Calculated properties

formula, space group, case, method, remark, result, experiment
scheelite-type calcium selenate, -, "neutral calcium vacancy, periodic cell with 24 atoms", DFT (PBEsol), -, total magnetization of the cell 2 Bohr magnetons; maximum atom-resolved spin moment 0.211 Bohr magnetons, -
(0 1 0) Y2Sc3N5 surface, "Immm, #71", film thickness 7.0 Å, r2SCAN meta-GGA, -, conduction band minimum below the vacuum level 2.9 eV, -
(1 0 0) CeCu2Ge2 surface, "I4/mmm, #139", film thickness 4.2 Å, DFT (PBEsol), -, magnetic moment per atom 0.2 μB per atom, -
Nb2Mo3, "C2/m, #12", -, r2SCAN+rVV10, -, D(E) averaged from about 0.2 eV below to about 0.2 eV above E_F 0.519 states/eV per atom, -
(0001) WPb2 surface, "P6_222, #180", film thickness 10.2 Å, PET-MAD-S 1.6 (machine-learned potential), -, surface formation energy 0.5 J m⁻², -
IrRh5, "C2/m, #12", -, RPBE, doubtful: it includes the strain energy of another functional's geometry, ΔE_f 0.0 eV per atom, -
(11-20) TaMoCN surface, "P3m1, #156", film thickness 8.8 Å, DFT (PBE), doubtful, N(E_F) 0.334 states/eV per atom, -
TiNb2TaSi4, "Pmm2, #25", "neutral titanium-on-niobium antisite (next to 6 Si and 4 Ti), vs. pure elements, 32 atoms/cell", DFT (PBE), doubtful: it includes the strain energy of another functional's geometry, formation energy E_f -0.2 eV, -
Ta2NbCN2, "Amm2, #38", -, BLYP, -, D(E) averaged from about 0.2 eV below to about 0.2 eV above E_F 0.235 states/eV per atom, -
(10-11) ilmenite sodium niobate surface, -, film thickness 17.9 Å, DFT (PBE), -, conduction band minimum below the vacuum level 2.6 eV, -
monoclinic NaOH, P21/m, "(010) surface, 8.4 Å film", r2SCAN+D3(BJ), -, conduction band minimum below the vacuum level 1.2 eV, -
W2PtCuAl8, "P4/mmm, #123", -, SCAN, -, D(E) averaged from about 0.4 eV below to about 0.4 eV above E_F 0.179 states/eV per atom, -
(11-20) ferroelectric lithium tantalate surface, -, film thickness 10.3 Å, DFT (PBE), -, conduction band minimum below the vacuum level 3.2 eV, -
InAl2N3, "P2_1, #4", "tin at the indium position, 1-in-4 replacement", r2SCAN meta-GGA, doubtful, total magnetization of the cell 0.125 Bohr magnetons; maximum atom-resolved spin moment 0.023 Bohr magnetons, -
Ta2NbSi6, "C222, #21", -, DFT (PBE), -, ΔE_f -0.5 eV per atom, -
tantala (Ta2O5), "Cmmm, #65", -, PBE0@PBE, -, calculated band gap 4.6 eV, "Ta2O5 (Amm2): band gap = 4.0 eV (powder, diffuse reflectance)"
WTiO4, "Cmmm, #65", -, r2SCAN meta-GGA, -, V/N 11 Å³ per atom, -
scheelite-type SrMoO4, I41/a, "neutral Sr vacancy, 24-atom cell", r2SCAN meta-GGA, -, total magnetization of the cell 2 Bohr magnetons; maximum atom-resolved spin moment 0.440 Bohr magnetons, -
HgZnSnS4, "I-4, #82", -, DFT (PBEsol), -, ΔE_f -0.4 eV per atom, -
hcp Tc, P63/mmc, "(0001) surface, 17.6 Å film", DFT (PBEsol), -, surface formation energy 2.6 J m⁻², -
PdPtSn8, "C222, #21", -, PET-OMat-S (machine-learned potential), -, V/N 25 Å³ per atom, -
(1 1 1) cuprite copper(I) oxide surface, -, film thickness 4.9 Å, r2SCAN meta-GGA, -, avg. NN distance r_NN 1.831 Å; distance between the top and bottom atomic planes of the slab 3.908 Å; shortest interatomic distance d_min 1.809 Å, -
MgAlInTiN4, "P3m1, #156", "neutral magnesium vacancy, periodic cell with 32 atoms", DFT (PBEsol), -, average outward breathing displacement of the defect's nearest neighbours 0.028 Å; displacement d_max of the most displaced host atom 0.105 Å, -
magnesium tin nitride (MgSnN2), "P3m1, #156", "(11-20) slab, film thickness 8.6 Å", DFT (PBEsol), -, ionisation energy 5.1 eV, -
BiSbSeTe2, "Cm, #8", -, DFT (PBEsol), -, V/N 31 Å³ per atom, -
C49-titanium disilicide, -, "neutral titanium vacancy, periodic cell with 30 atoms", DFT (PBEsol), -, average outward breathing displacement of the defect's nearest neighbours -0.093 Å; displacement d_max of the most displaced host atom 0.173 Å, -
(1 1 0) Hf2RuNi surface, "P4/mmm, #123", film thickness 9.1 Å, DFT (PBE), -, avg. NN distance r_NN 2.635 Å; distance between the top and bottom atomic planes of the slab 6.942 Å; shortest interatomic distance d_min 2.584 Å, -
ordered In0.5Ga0.5Se0.5Te0.5, "P3m1, #156", "two-dimensional crystal, 2-layer", HSE06@PBE, -, ionisation energy 5.4 eV, -
(0 0 1) B1 potassium fluoride surface, -, film thickness 5.4 Å, DFT (PBEsol), -, conduction band minimum below the vacuum level 0.8 eV, -
nickel(II) oxide (NiO), "R-3m, #166", -, WC, -, calculated max. energy gap near E_F 0.846 eV; calculated energy separation between the highest filled and lowest empty states 0.846 eV, "band gap = 3.5 eV (4 K, optical reflectivity)"
W2MoS3Se3, "Cm, #8", -, PBE+D3(BJ), -, ΔE_f -0.8 eV per atom, -
(11-20) Al2Ni surface, "P-3m1, #164", film thickness 8.3 Å, DFT (PBEsol), -, work function 4.4 eV, -